First-principles data

Q: What does PET-OMat-S (machine-learned potential) give for pyrite-type PtSb2 [Pa-3, No. 205]?
A: The enthalpy of formation is -0.45 eV/atom.
As measured, it has a formation enthalpy of -161 kJ/mol (at 298 K, by direct synthesis calorimetry).